DFT-HSE06 gives tetragonal AgAl3Bi2Se2 (silver aluminum bismuth selenide) [P-4m2] a calculated smallest direct gap of 0.383 eV and a hole mass (harmonic mean over directions) of 0.106 m_e.

rev-vdW-DF2 gives trigonal Mo2 S5 Te3 W2 [P3m1] (uniaxially strained by -1.6% along [11-20]) a volume of 20.2 Å³/atom.

HSE12s predicts that MnRu2Ga [R-3m] (+0.75% biaxial strain in the (10-10) plane) has a calculated band gap of 0.00 eV.

DFT (LDA) gives monoclinic ordered ZnGa0.5Al0.5 [C2/m] (remark: doubtful: the k-mesh, or the interpolation on it, may be too coarse) a density of states within about 0.2 eV of the Fermi level of 0.294 states/eV per atom and a mean Fermi velocity of 13.59 10⁵ m/s.

SevenNet-l3i5 (machine-learned potential) gives orthorhombic ordered Mn2Ga0.5In0.5 [Cmmm] (remark: doubtful: it relaxed to a cell whose proportions differ from the given one's by over 8%) a volume of 13.6 Å³/atom.

mBJ gives tetragonal Ga4 In1 P1 Sb4 [I-4] a mean electron effective mass of 0.06 m_e.

DFT-r2SCAN gives rhombohedral KRhS2 (potassium rhodium sulfide) [R3m] a mean electron effective mass of 0.45 m_e.

DFT-PBEsol gives orthorhombic aluminium niobate [P21212] a longest distance from Al to its first shell of neighbours of 1.991 Å.

DFT-HSE06 gives trigonal P1 Sb2 Y3 [P-3m1] a bulk modulus of 72 GPa.

rVV10 predicts that SbCl5 [P21/c] (at 1 GPa) has a volume of 25.5 Å³/atom. When SbCl5 (P21/c) at ambient pressure is measured, the volume is 27.27 Å³/atom (diffraction).

vdW-DF2 gives Sc2RuPd [Fm-3m] (on the lattice of Sc2RuNi) a density of states within about 0.2 eV of the Fermi level of 0.390 states/eV per atom and a mean Fermi velocity of 4.809 10⁵ m/s.

DFT-PBEsol gives L12 NbRu3 (uniaxially strained by -1.2% along [110]) a calculated band gap of 0.00 eV. When unstrained NbRu3 (phase not stated) is measured, the band gap is 0 eV (a metal, no gap).